Calculated properties

We ran PBEsol on YAlO3 (space group R-3c) (+1.5% uniaxial strain along [0001], other dimensions held) and found that its lowest q = 0 optical phonon frequency ν_opt (minus sign if imaginary) is -47.73 cm⁻¹ and its mean high-frequency relative permittivity is 4.279. In experiments on unstrained YAlO3 (orthorhombic distorted perovskite (Pbnm), Pnma), the electronic permittivity is 3.625 (single crystal, along b, 300 K, spectroscopic ellipsometry).
We ran PBEsol+U on MgZnO2 (space group No. 166) and found that its atomic volume is 10 Å^3/atom.